First-principles data

LC-ωPBE predicts that CaIrO3-type magnesium metasilicate has a calculated minimum vertical band gap of 13.17 eV and a median optical transition energy E_med of 22.05 eV. In the lab, MgSiO3 (enstatite, Pbca) shows a band gap of 8.8 eV (300 K, normal-incidence specular reflectance). r2SCANh gives thallium indium oxide (TlInO2) (#46) a calculated minimum vertical band gap of 2.928 eV. QSGW predicts that GaBN2 (#156) (+2% biaxial strain in the (0001) plane, other dimensions held) has a calculated minimum vertical band gap of 5.444 eV. LDA gives Ge2Sn3S6Se4 (#156) (on the lattice of Ti2Sn3S6Se4) (remark: doubtful: the gap is so narrow that the bands may be crossed or inverted) a calculated minimum vertical band gap of 0.624 eV. HSE predicts that Cd5SnS5Se (#6) (on the lattice of Pb5SnS5Se) has a calculated minimum vertical band gap of 1.793 eV. HSE predicts that In2Ga4PSb5 (#8) (on the lattice of In2Al4PSb5) has a calculated minimum vertical band gap of 0.406 eV. HSE gives Ba2AsTaO6 (#225) a calculated minimum vertical band gap of 3.345 eV and a median optical transition energy E_med of 7.604 eV. PBEsol+D3(BJ) predicts that Ba2Cu2Cd2Te5 (C2/m) (remark: doubtful: it relaxed to a cell whose proportions differ from the given one's by over 8%) has a calculated minimum vertical band gap of 1.033 eV. PBE0@PBE predicts that indium gallium aluminum oxide (In2GaAlO6) (#8) has a calculated minimum vertical band gap of 4.235 eV. PBE0 predicts that rock salt yttrium nitride (#225) has a calculated minimum vertical band gap of 2.218 eV. In experiments on it, the smallest direct gap is 1.45 eV (powder, optical absorption edge). r2SCAN+D3(BJ) gives tin zirconium bromide (SnZrBr6) (#12) a calculated minimum vertical band gap of 2.063 eV. HSE gives CuAlS2 (copper aluminum disulfide) (#194) a calculated minimum vertical band gap of 2.793 eV and a median optical transition energy E_med of 7.377 eV. As measured, CuAlS2 (chalcopyrite, I-42d) has a band gap of 3.5 eV (298 K). HSE06+D3(BJ) predicts that C10H10Cl2HgN6O2 (P-1) (at 6 GPa) has a calculated minimum vertical band gap of 3.002 eV and a direction-averaged hole mass m_h (harmonic mean) of 1.301 mₑ. HSE gives AgInSe2 (silver indium selenide) (#84) (+1% uniaxial strain along [100]) a calculated minimum vertical band gap of 3.556 eV, a direction-averaged hole mass m_h (harmonic mean) of 1.049 mₑ, a ΔE vs. the undeformed cell of 0.052 meV/atom and a uniaxial tensile stress (negative in compression) of 0.062 GPa. Experiment gives unstrained AgInSe2 (I-42d) a band gap of 1.2 eV (powder, optical band gap). AM05 gives LaBiAl2O6 (P4/mmm) a calculated minimum vertical band gap of 3.226 eV. HSE06+D3(BJ) predicts that C23H11F5O2S2 (P-1) (at 1.5 GPa) (remark: doubtful: the cell isn't fully relaxed) has a calculated minimum vertical band gap of 2.324 eV. B3PW91 predicts that Cd3Hg3S4Te2 (#156) has a calculated minimum vertical band gap of 0.221 eV. HSE predicts that MgTe (magnesium telluride) (#216) (at 4.5 GPa) has a calculated minimum vertical band gap of 3.748 eV and a direction-averaged hole mass m_h (harmonic mean) of 0.420 mₑ. As measured, MgTe (F-43m) at ambient pressure has a band gap of 3.5 eV (quoted in the Experimental column of Table 1). rVV10 predicts that Ge2S3Se (#8) has a calculated minimum vertical band gap of 1.361 eV. HSE gives Pb2Hg2SeTe3 (#115) a calculated minimum vertical band gap of 1.176 eV and a direction-averaged hole mass m_h (harmonic mean) of 0.441 mₑ. r2SCANh gives C4F6 (R-3m) (at 1.5 GPa) a calculated minimum vertical band gap of 7.339 eV. DD-RSH-CAM predicts that KGaGeO4 (I-4) has a calculated minimum vertical band gap of 7.841 eV. HSE06+D3(BJ) predicts that Ca6SO2Cl6 (#162) has a calculated minimum vertical band gap of 5.320 eV, a direction-averaged hole mass m_h (harmonic mean) of 1.188 mₑ, a G_H of 16.78 GPa, an E_Hill of 43.09 GPa, a C11 of 79.47 GPa and a C12 of 29.82 GPa. GGA-PBEsol predicts that CaPb3Ge2O8 (C2) (-1% uniaxial strain along [010]) has a calculated minimum vertical band gap of 2.936 eV. HSE gives LiNbO3-type zinc metatitanate (#161) (+1.2% uniaxial strain along [0001]) a calculated minimum vertical band gap of 4.658 eV, a ΔE vs. the undeformed cell of 0.922 meV/atom and a uniaxial tensile stress (negative in compression) of 2.585 GPa. In experiments on unstrained ZnTiO3 (R-3), the band gap is 3.1 eV. r2SCAN50 predicts that Be2SnGePAs3 (#1) has a calculated minimum vertical band gap of 3.572 eV. rVV10 predicts that C10H24P2O4 (#12) (+2% uniaxial strain along [001], other dimensions held) has a calculated minimum vertical band gap of 3.237 eV. HSE gives Pb5HgSeTe5 (#156) a calculated minimum vertical band gap of 1.219 eV and a direction-averaged hole mass m_h (harmonic mean) of 1.556 mₑ. HSEsol gives tin platinum oxide (SnPtO4) (#65) (+1.5% biaxial strain in the (100) plane) a calculated minimum vertical band gap of 1.470 eV, a ΔE vs. the undeformed cell of 9.908 meV/atom and a direction-averaged in-plane stress σ_ip (positive for tension) of 9.165 GPa. WC predicts that BaSi7P10 (#1) has a calculated minimum vertical band gap of 0.759 eV. GGA-PBEsol predicts that strontium magnesium selenide (Sr2MgSe3) (#164) (on the lattice of Sr2MgS3) has a calculated minimum vertical band gap of 2.610 eV. HSE gives scheelite-type potassium pertechnetate (#88) (+1.6% biaxial strain in the (001) plane, other dimensions held) a calculated minimum vertical band gap of 4.820 eV.